Formula & Space group & System & Method & Remark & Calculated direct band gap [eV] & experiment \\
\hline
cubic Ag2O & Pn-3m & - & PBE0 & - & 1.977 & band gap 1.2 eV (approximate value) \\
NaI & Fm-3m & -0.5% biaxial strain in the (111) plane & TPSS & - & 3.902 & unstrained NaI (Fm-3m): band gap 5.86 eV \\
bismuth oxyselenide & #139 & - & WC & - & 1.446 & - \\
SnHfSe$_4$ & - & 2D form & HSE06 & doubtful: the gap is so narrow that the bands may be crossed or inverted & 1.032 & - \\
stannite-type ZnCu$_2$SiTe$_4$ & - & lattice parameters set to Cu$_2$CdSiTe$_4$ values & PBEsol & doubtful: the gap is so narrow that the bands may be crossed or inverted & 0.077 & unstrained ZnCu2SiTe4 (tetragonal, I-42m): band gap 1.47 eV \\
GaInO$_3$ & #8 & biaxially strained by -1.5% in the (100) plane & PBEsol+D3(BJ) & - & 1.006 & unstrained GaInO3 (β-Ga2O3 type, C2/m): band gap 3.3 eV (approximate) \\
Si$_2$O$_3$H$_2$ & #148 & - & HSE06@PBE & - & 8.257 & - \\
orthorhombic CuGaSiO₄ & I2₁2₁2₁ & at 3 GPa & B3LYP & - & 2.531 & - \\
MgGe$_3$O$_7$ & #5 & - & HSE06@PBE & - & 4.859 & - \\
cuprite (cuprous oxide) & - & uniaxially strained by -3% along [111] & mBJ & - & 0.789 & unstrained Cu2O (cuprite, Pn-3m): band gap 2.17 eV \\
HfZnO$_3$ & #161 & - & PBE & - & 3.659 & - \\
In$_2$Cu$_3$ScO$_6$ & #12 & uniaxially strained by +0.5% along [010] & PBEsol+U & - & 1.662 & - \\
BaPbAsBr & Pmm2 & on the lattice of BaPbAsI & HSE06@PBE & - & 1.578 & - \\
Hf$_2$SrBaO$_6$ & #123 & biaxially strained by -1.5% in the (110) plane & LDA & - & 3.646 & - \\
ScInO$_3$ & #12 & lattice parameters set to InGaO$_3$ values & PBEsol & - & 3.188 & - \\
Sn2Ge5Si & P3m1 & +3.38% shear strain between [11-20] and [1-100] & HSE06 & doubtful: the k-points may have missed a band edge, or a crossing of bands & 0.283 & - \\
TiHfMgBaO$_6$ & #216 & - & PBE & - & 1.550 & - \\
YGaAl2N4 & P3m1 & - & GW (G0W0 from PBE) & - & 3.463 & - \\
AlIn$_7$As$_8$ & #111 & - & HSE06 & - & 0.662 & - \\
In$_2$Na$_2$GeS$_6$ & #9 & - & revPBE & - & 2.369 & band gap 3.17 eV (powder, 298 K, UV-vis diffuse reflectance) \\
cubic sodium selenoantimonate & - & biaxially strained by -2.4% in the (001) plane & PBE+D3(BJ) & - & 0.726 & - \\
macedonite (lead titanate) & - & uniaxially strained by +2.4% along [110] & GW (G0W0 from PBE) & - & 3.530 & - \\
zinc phosphide & #206 & - & HSE06@PBE & - & 1.028 & Zn3P2 (P42/nmc): band gap 1.5 eV (300 K, direct) \\
silica & #180 & biaxially strained by -1% in the (10$\bar{1}$0) plane & SCAN & - & 6.450 & unstrained SiO2 (P42/mnm): optical gap 8.75 eV (single crystal, 290 K, optical absorption threshold) \\